{"compound": "Al₅Co₄NbTi₂", "space_group": "Pm", "method": "optB88-vdW", "remark": "doubtful: it includes the strain energy of another functional's geometry", "formation energy [eV atom⁻¹]": -0.34}
{"compound": "wurtzite SiC", "system": "(112̄0) face, 10.8-Å-thick slab passivated with hydrogen", "experiment": "bulk SiC (2H, P63mc): band gap 3.2 eV", "method": "DFT (PBE)", "theoretical bandgap [eV]": 2.78}
{"compound": "rutile-type IrO₂", "experiment": "formation enthalpy -241.5 kJ/mol (298 K)", "method": "DFT (PBEsol)", "formation energy [eV atom⁻¹]": -0.89}
{"compound": "Sb₂SeTe₂", "system": "freestanding sheet", "method": "TPSS", "remark": "doubtful", "ionization energy [eV]": 5.05}
{"compound": "La3Ga", "space_group": "Pm-3m", "system": "(111) surface, 14.3 Å film", "method": "LDA (VWN)", "electronic density of states near the Fermi level (within about 0.2 eV) [states/eV per atom]": 1.317}
{"compound": "Al₆Co₂RhRu₃", "space_group": "P2/m", "system": "(100) face, d_slab = 12.4 Å", "method": "DFT (PBE)", "remark": "doubtful: it includes the strain energy of another functional's geometry", "γ_surf [J/m^2]": 2.39}
{"compound": "Cd3Se2Te", "space_group": "P21", "system": "P substituting for Se (site 1 of 2), 1 in 8", "method": "DFT (PBEsol)", "length of lattice vector a [angstrom]": 4.315, "lattice constant b [angstrom]": 7.185, "lattice parameter c [angstrom]": 11.70, "average distance from the impurity site to the 4 nearest atoms [angstrom]": 2.485, "atomic volume change ΔΩ/Ω0 [%]": -1.330}
{"compound": "ordered In₀.₁₂₅Ga₀.₁₂₅Al₀.₇₅As", "space_group": "Imm2", "method": "PET-OMAD-S (machine-learned potential)", "mean atomic volume [Å3/atom]": 23.5}
{"compound": "NbTa₄HfN₆", "space_group": "Cm", "method": "DFT (PBE)", "formation energy [eV atom⁻¹]": -1.03}
{"compound": "SnHfS₂Se₂", "space_group": "Pm", "system": "freestanding sheet, 1-layer slab", "method": "rev-vdW-DF2", "remark": "doubtful: it includes the strain energy of another functional's geometry", "formation energy [eV atom⁻¹]": -0.86}
{"compound": "rock-salt TiC", "experiment": "volume 10.13 Å³/atom (diffraction)", "method": "GFN1-xTB (tight binding)", "mean atomic volume [Å3/atom]": 9.8}
{"compound": "wurtzite GaSb", "space_group": "P6₃mc", "system": "(112̄0) face, d_slab = 8.6 Å", "method": "DFT (PBEsol)", "average nearest-neighbor distance [angstrom]": 2.626, "slab thickness between the outermost nuclei [angstrom]": 6.963, "minimum interatomic distance [angstrom]": 2.609}
{"compound": "YNiAl", "space_group": "P31m", "system": "Li substituting for Ni (9-fold site), 1 in 9", "method": "DFT (r2SCAN)", "average distance from the impurity site to the 9 nearest atoms [angstrom]": 2.913, "atomic volume change ΔΩ/Ω0 [%]": 1.726}
{"compound": "AlCu₂Ti₃", "space_group": "Pmmn", "method": "DFT-LDA", "formation energy [eV atom⁻¹]": -0.21}
{"compound": "Ta₂AlLuO₈", "space_group": "Immm", "method": "DFT (PBEsol)", "crystallographic density Dx [g/cc]": 8.296, "average nearest-neighbor distance [angstrom]": 1.960, "length of lattice vector a [angstrom]": 6.199, "lattice constant b [angstrom]": 6.508, "lattice parameter c [angstrom]": 6.865, "mean bond length at the Al site for 6-fold coordination [angstrom]": 1.964}
{"compound": "cristobalite-like BPO₄", "system": "neutral phosphorus vacancy (V_P), 30-site supercell", "method": "DFT (r2SCAN)", "theoretical maximum bandgap in the neighbourhood of the Fermi energy [eV]": 5.133, "theoretical electronic gap between occupied and empty levels [eV]": 0.000}
{"compound": "PtNiCo₄Fe₆", "space_group": "C2/m", "method": "PW91", "theoretical bandgap [eV]": 0.00}
{"compound": "Zn2Al3", "space_group": "C2/m", "system": "Hg substituting for Zn, 1 in 14", "method": "DFT (PBEsol)", "substitution energy E_sub [eV]": 0.35}
{"compound": "ordered Ba₀.₅Sr₀.₅Cu₂O₂", "space_group": "I4̄m2", "method": "DFT (PBEsol)", "mean atomic volume [Å3/atom]": 15.4}
{"compound": "SnHfPbBaO₆", "space_group": "I4̄", "method": "DFT (PBE)", "electron band mass [m_e]": 0.41}
{"compound": "ordered WS₁.₅Se₀.₅", "space_group": "Pmn2₁", "method": "HSE03", "theoretical lowest direct bandgap [eV]": 1.734}
{"compound": "ordered W₀.₂₅Mo₀.₇₅Te₂", "space_group": "P6̄m2", "system": "selenium-on-tellurium substitution (Se_Te) (site 2 of 4), 1 out of 24", "method": "PET-OMat-S (machine-learned potential)", "remark": "doubtful: it includes the strain energy of another functional's geometry", "substitution energy E_sub [eV]": -0.52}
{"compound": "Pt2SSe3", "space_group": "P3m1", "system": "Cl substituting for Se (site 1 of 6), 1 in 18", "method": "GFN1-xTB (tight binding)", "electronic density of states near the Fermi level (within about 0.4 eV) [states/eV per atom]": 0.331}
{"compound": "NbTa₂N₃", "space_group": "P6̄", "system": "sulfur-on-nitrogen substitution (S_N), 1 out of 18", "method": "DFT (PBE)", "substitution energy E_sub [eV]": 3.32}
{"compound": "Na₂S", "system": "(111)-cut slab, with a thickness of about 11 Å", "method": "MS2", "conduction band minimum below the vacuum level [eV]": 1.28}
{"compound": "ZrO2", "space_group": "P42/nmc", "system": "(100) surface, 3.6 Å film", "experiment": "ZrO2 (phase not stated): electron affinity 2.07 eV", "method": "HSEsol", "conduction band minimum below the vacuum level [eV]": 2.10}
{"compound": "MoSSe", "space_group": "Cm", "system": "P substituting for S (site 4 of 4), 1 in 8", "experiment": "MoSSe (P3m1): optical gap 1.78 eV (film, 1 layer, 0 K, photoluminescence of the neutral exciton)", "method": "rev-vdW-DF2", "theoretical maximum bandgap in the neighbourhood of the Fermi energy [eV]": 0.367, "theoretical electronic gap between occupied and empty levels [eV]": 0.000}
{"compound": "W₂Ti", "space_group": "P3̄m1", "method": "DFT (PBE)", "electronic density of states near the Fermi level (within about 0.2 eV) [states/eV per atom]": 1.055, "average Fermi velocity [10⁵ m/s]": 3.819}
{"compound": "ordered LiCl₀.₇₅Br₀.₂₅", "space_group": "R3̄m", "method": "DFT (PBE)", "Debye temperature (elastic) [K]": 348.6}
{"compound": "Al₂GaSb₃", "space_group": "P3m1", "system": "(112̄0) face, d_slab = 6.6 Å", "method": "PBE+D3", "remark": "doubtful: it includes the strain energy of another functional's geometry", "γ_surf [J/m^2]": 0.68}
{"compound": "Pb2STe", "space_group": "C2/m", "method": "DFT (PBEsol)", "mean atomic volume [Å3/atom]": 29.4}
{"compound": "AlB2-type YB₂", "system": "neutral yttrium vacancy (V_Y), 24-site supercell", "method": "DFT (PBEsol)", "electronic density of states near the Fermi level (within about 0.4 eV) [states/eV per atom]": 0.323}